Computed values

titanium(II) sulfide (P6$_{3}$/mmc) / r²SCAN / density of states within about 0.2 eV of the Fermi energy: 0.584 states/eV per atom / ⟨v$_{F}$⟩: 2.739 10⁵ m/s
BiSbI$_{6}$, 2D sheet, uniaxial strain of -2% parallel to the shortest primitive vector / HSE / computed band-gap energy: 2.92 eV
Mn$_{3}$RhN (Pm$\bar{3}$m), P = 12 GPa / GGA-PBEsol / density of states within about 0.2 eV of the Fermi energy: 1.164 states/eV per atom
Ni3Cu4 (I4/mmm), at 4 GPa / GGA-PBEsol / density of states within about 0.2 eV of the Fermi energy: 0.879 states/eV per atom / DOS spin polarization near E$_{F}$: -39.45 % / highest spin magnetic moment among all atomic sites: 0.384 μB
ordered Ta$_{0.6}$Nb$_{0.4}$Ru (P2/m) / MS2 / density of states within about 0.2 eV of the Fermi energy: 0.593 states/eV per atom
GaAlN2 (Cm) / HSE06@PBE / computed smallest valence-to-conduction band gap at the same k-point: 4.049 eV
InVCSn (P3m1), P = 2 GPa / GGA-PBEsol / computed band-gap energy: 0.00 eV
Ni2Cu3 (I4/mmm) / GGA-PBEsol / lattice parameter along the a axis: 2.482 Å / length of lattice vector c: 17.67 Å / theoretical density: 9.394 g/cm^3 / average nearest-neighbor distance ⟨d$_{NN}$⟩: 2.478 Å / smallest first-neighbour distance of copper: 2.477 Å / longest Cu bond length in the first coordination shell: 2.528 Å
In$_{2}$AlSb$_{3}$ (P3m1) / r2SCAN+rVV10 / lowest zone-center optical phonon frequency (negative if imaginary): 31.45 cm^-1
CaGa$_{2}$Sb$_{2}$ (R$\bar{3}$m) / PET-MAD-S 1.6 (machine-learned potential) / incompressibility: 46 GPa
Hf$_{4}$AlN$_{3}$ (P6$_{3}$/mmc) / PET-MAD-S 1.6 (machine-learned potential) / Voigt–Reuss–Hill shear modulus: 121.0 GPa / Hill Young's modulus E$_{H}$: 296.1 GPa / C$_{11}$: 329.7 GPa / C$_{12}$: 94.90 GPa / C$_{13}$: 121.0 GPa / C$_{33}$: 278.3 GPa
Si8CGe7 (C2) / PET-MAD-S 1.6 (machine-learned potential) (remark: without LO-TO splitting) / top zone-centre optical mode: 629 cm^-1
InGa$_{3}$AlP$_{5}$ (R3m), +1.5% equibiaxial strain in (0001) / GGA-PBEsol / m$_{e}$*: 0.16 m₀
Hf$_{4}$Zr$_{3}$Mn (Pmm2), +1.12% shear, axes [001] and [010] / MACE-MPA-0 (machine-learned potential) / strain energy: 0.193 meV per atom / τ$_{shear}$: 0.255 GPa
TaHg$_{3}$ (Pm$\bar{3}$m) / SevenNet-0 (machine-learned potential) / lowest zone-center optical phonon frequency (negative if imaginary): 40.81 cm^-1
Hg2Zn3S4Se (Imm2) / GGA-PBEsol / lattice parameter along the a axis: 3.938 Å / b-axis length: 3.959 Å / length of lattice vector c: 28.44 Å / theoretical density: 6.025 g/cm^3 / average nearest-neighbor distance ⟨d$_{NN}$⟩: 2.388 Å / smallest first-neighbour distance of sulfur: 2.337 Å
NbCd$_{3}$ (Pm$\bar{3}$m) / GGA-PBE / heat of formation: 0.13 eV per atom
Cr$_{3}$Ge (Pm$\bar{3}$n) / SCAN / density of states within about 0.2 eV of the Fermi energy: 0.702 states/eV per atom
Ag$_{2}$InSn (P4/mmm), +3% equibiaxial strain in (001) / PBE+SOC / density of states within about 0.2 eV of the Fermi energy: 0.375 states/eV per atom
In5P3As2 (R3m) / HSE06+D3(BJ) / computed smallest valence-to-conduction band gap at the same k-point: 0.623 eV; vs observed: In5P3As2 (alloy, F-43m): band gap = 0.93 eV (film, 4 K, photoluminescence)
orthorhombic zinc germanium nitride (Pna2$_{1}$) / PET-OMAD-S (machine-learned potential) / volume: 11.3 Å³/atom; vs observed: volume = 11.40 Å³/atom (diffraction)
BaFe$_{2}$ZrO$_{6}$ (P4/mmm) / GGA-PBEsol (remark: without LO-TO splitting) / top zone-centre optical mode: 690 cm^-1
TiCoCuAl (Pmm2) / r²SCAN / volume: 13.0 Å³/atom
V3Pb (P63/mmc), +1% biaxial strain in the (0001) plane, other dimensions held / r²SCAN / average nearest-neighbor distance ⟨d$_{NN}$⟩: 2.605 Å / smallest first-neighbour distance of vanadium: 2.505 Å / longest V bond length in the first coordination shell: 3.282 Å